DFT (LDA) gives Ru2Co3Ni3 [P-4m2, #115] a magnetic moment of 0.49 μB/atom.
RPBE gives Mn3Fe3Ga2C2 [P-4m2, #115] a magnetic moment of 0.88 μB/atom.
DFT (LDA) gives Li6CoAs2 [P-62m] a magnetic moment of 0.09 μB/atom.
DFT (LDA) predicts that a two-dimensional crystal of CdNi2Br6 (uniaxial strain of +1% in the sheet plane, transverse to the shortest primitive vector) has a magnetic moment of 0.44 μB/atom.
DFT (LDA) predicts that corundum vanadium trioxide [R-3c, #167] (+2.4% [0001] uniaxial strain) has a magnetic moment of 0.42 μB/atom.
LDA+U gives Cd2MnS3 [Imm2] (+2.25% uniaxial strain along [010]) a magnetic moment of 0.83 μB/atom.
DFT (LDA) predicts that Co5Ni2Cu [P3m1, #156] (in the Co5Ag2Cu lattice) has a magnetic moment of 1.19 μB/atom.
DFT-PBE gives Fe2MnNi5 [Pmmm] a magnetic moment of 1.53 μB/atom.
DFT (LDA) predicts that TbNiSb [F-43m, #216] has a magnetic moment of 2.00 μB/atom.
DFT-HSE06 predicts that Zn3Cu5O8 [P4mm] has a magnetic moment of 0.24 μB/atom.
WC gives CuMnSb [I-4m2] (+2% biaxial strain in the (001) plane) a magnetic moment of 0.00 μB/atom.
DFT-r2SCAN gives KNaCrF6 [P6_3mc, #186] a magnetic moment of 0.22 μB/atom.
LDA (VWN) gives HfRuCoNi [F-43m] a magnetic moment of 0.64 μB/atom.
DFT-PBEsol gives Ti4FeIr2Ni [R-3m, #166] a magnetic moment of 0.03 μB/atom.
RPBE gives MnFeCoPt [Pmm2, #25] a magnetic moment of 0.00 μB/atom.
DFT-r2SCAN predicts that L12 Ni3Fe (at a pressure of 2.5 GPa) has a magnetic moment of 1.31 μB/atom. When Ni3Fe (Pm-3m) at ambient pressure is measured, the saturation moment per atom is 1.183 μB (magnetic induction).
RPBE gives Li2CaMn3O8 [R-3m] a magnetic moment of 0.64 μB/atom.
DFT-PBE predicts that MnCoB8 [P2/m, #10] (+3% isotropic strain within the (001) plane) has a magnetic moment of 0.12 μB/atom.
DFT (LDA) gives MgMnTe2 [P3m1, #156] (remark: not the ground state) a magnetic moment of 1.25 μB/atom.
RPBE gives CoCu [P-6m2] (-1% uniaxial strain along [11-20]) a magnetic moment of 0.80 μB/atom.
DFT-PBEsol predicts that cobalt(II) carbonate (CoCO3) [R-3c, #167] (-1.5% [0001] uniaxial strain) has a magnetic moment of 0.00 μB/atom.
DFT (LDA) predicts that CuCrTe2 [P-4m2, #115] (-1% [100] uniaxial strain) has a magnetic moment of 0.75 μB/atom.
DFT-r2SCAN predicts that calcium manganate (CaMnO3) [P6_3/mmc, #194] (remark: not the ground state) has a magnetic moment of 0.60 μB/atom.
DFT (LDA) predicts that VPtSi [F-43m, #216] has a magnetic moment of 0.32 μB/atom.
DFT-PBEsol gives NiBi2SnO6 [Cm, #8] (remark: not the ground state) a magnetic moment of 0.19 μB/atom.
WC predicts that RuNi2Si [Fm-3m] (on the lattice of RuNi2Ge) has a magnetic moment of 0.00 μB/atom.
LDA+U gives MnO2 [Fd-3m] (spins alternating (001) planes) a magnetic moment of 0.00 μB/atom.
HSEsol gives KLaCrO4 [I4mm, #107] a magnetic moment of 0.29 μB/atom.
DFT-PBEsol gives MnCoPdNi [Pmm2, #25] (+1% isotropic strain within the (010) plane) a magnetic moment of 1.54 μB/atom.
vdW-DF-C09 predicts that Mn3Ni3Sn2 [Amm2, #38] (-2.4% isotropic strain within the (001) plane) has a magnetic moment of 0.81 μB/atom. In experiments on unstrained Ni1.5Mn1.5Sn (alloy, Fm-3m), the saturation moment per atom is 1 μB (3 K, SQUID M(H) extrapolated from 7 T to zero field).
DFT-PBE predicts that CuMnP [P4/nmm, #129] (-2.4% [100] uniaxial strain) has a magnetic moment of 0.00 μB/atom.
DFT-r2SCAN predicts that potassium tetrafluoromanganate(II) (K2MnF4) [I4/mmm, #139] (+0.75% [110] uniaxial strain) has a magnetic moment of 0.00 μB/atom.